DFT results

When the (010) surface plane of SnSiO4 (#65) (slab thickness = 12.9 Å) is calculated with PBE+D3(BJ), the IP is 7.24 eV.

When the (11-20) surface plane of Al2PAs (#156) (slab thickness = 11.9 Å) is calculated with PBE+D2, the IP is 5.47 eV.

We ran DFT (LDA) on a 2D sheet of WSSe (#164) (1-layer) (remark: doubtful) and found that its IP is 6.05 eV.

We ran DFT-PBEsol on the (11-20) surface of Al2NP (R3m) (8.6 Å film) and found that its IP is 4.99 eV.

We ran DFT-PBE on the (010) surface plane of InAl2AsBi2 (#8) (slab thickness = 4.5 Å) and found that its IP is 4.76 eV.

We ran RPBE on the (010) surface plane of Ga4PAsSb2 (#8) (slab thickness = 4.1 Å) and found that its IP is 4.80 eV.

When the (010) surface plane of MgZn2O3 (#44) (slab thickness = 9.8 Å) is calculated with DFT-PBE, the IP is 6.12 eV.

When a sheet of InS (P63/mmc) (4 layers) is calculated with PBE0@PBE, the IP is 6.66 eV.

When a film, in (110) orientation, of strontium monotelluride (SrTe) (thickness ≈ 9 Å, Ba substituted for the outermost Sr) is calculated with DFT-HSE06, the IP is 4.38 eV.

We ran PBE0@PBE on the (11-20) surface of LiAgCl2 (R-3m) (5.6 Å film) and found that its IP is 6.91 eV.

We ran DFT (LDA) on the (11-20) surface plane of scandium orthoaluminate (ScAlO3) (#161) (slab thickness = 7.7 Å) and found that its IP is 6.87 eV.

Measurements on the (001) surface of TiO2 (P42/mnm) find an ionisation energy of 7.57 eV (single crystal, (001) face, UPS work function plus XPS valence-band edge). We ran DFT-PBE on the (001) surface plane of rutile (titanium(IV) oxide) (slab thickness = 4.4 Å) and found that its IP is 5.26 eV.

As measured, CdTe (F-43m) has an ionisation energy of 5.8 eV. We ran HSE06@PBE on the (10-10) surface of wurtzite CdTe (P63mc) (12.1 Å film) and found that its IP is 5.73 eV.

We ran PBE+D3(BJ) on a sheet of AuBr (P42/ncm) (3 layers) and found that its IP is 5.31 eV.

We ran DFT-PBEsol on the (11-20) surface plane of AlBN2 (#156) (slab thickness = 7.1 Å) and found that its IP is 5.00 eV.

In experiments on SnS2 (P-3m1), the ionisation energy is 6.44 eV (single crystal, 300 K, slight surface contamination, possible band bending, XPS). When a 2D sheet of 4H-stannic sulfide (N = 2 layers) is calculated with PBE+D3(BJ), the IP is 6.72 eV.

We ran vdW-DF-cx on the (110) surface of ThSiO4 (I41/amd) (12.6 Å film) and found that its IP is 7.12 eV.

We ran DFT-PBE on the (11-20) surface of CaMgGe2Si2 (R3m) (7.7 Å film) and found that its IP is 3.97 eV.

When a 2D sheet of In2SeS (#164) (N = 2 layers) is calculated with vdW-DF-cx, the IP is 5.88 eV.

When the (100) surface plane of TaNbO5 (#31) (slab thickness = 7.7 Å) is calculated with revTPSS, the IP is 6.49 eV.

We ran DFT (LDA) on the (11-20) surface plane of CuPt-ordered InAlP2 (#160) (slab thickness = 4.0 Å) and found that its IP is 5.80 eV.

When the (11-20) surface plane of Ga4P2AsSb (#160) (slab thickness = 8.0 Å) is calculated with DFT-PBEsol, the IP is 4.98 eV.

When a 2D sheet of germanium(II) selenide (GeSe) is calculated with SCAN, the IP is 4.74 eV.

We ran DFT-r2SCAN on the (110) surface plane of Pb2MgSeTe2 (#107) (slab thickness = 6.3 Å) and found that its IP is 4.71 eV.

As measured, SnO (P4/nmm) has an ionisation energy of 4.65 eV (film, p-type, measured in air, photoelectron spectroscopy in air). We ran PBE+D3(BJ) on a 2D sheet of romarchite (tin(II) oxide) (N = 4 layers) and found that its IP is 4.19 eV.

We ran DFT-PBE on the (010) surface plane of SnGeSb2Te5 (#8) (slab thickness = 12.4 Å) and found that its IP is 4.56 eV.

We ran RPBE on the (100) surface plane of ScYO3 (#12) (slab thickness = 11.6 Å) and found that its IP is 5.76 eV.

When a 2D sheet of BiSb3Se3Te3 (#8) (1-layer) is calculated with PBE+D3(BJ) (remark: doubtful), the IP is 4.94 eV.

When the (11-20) surface plane of Sr2F3Cl (#160) (slab thickness = 4.2 Å) is calculated with PBEsol+D3(BJ), the IP is 6.43 eV.

We ran rev-vdW-DF2 on the (11-20) surface plane of Hg2Zn3S5 (#160) (slab thickness = 5.9 Å) and found that its IP is 6.11 eV.

When the (010) surface plane of HfSnO4 (#30) (slab thickness = 9.8 Å) is calculated with vdW-DF-C09, the IP is 7.59 eV.

When a 2D sheet of tetradymite (Bi2Te2S) (N = 2 layers) is calculated with r2SCAN+rVV10, the IP is 5.44 eV.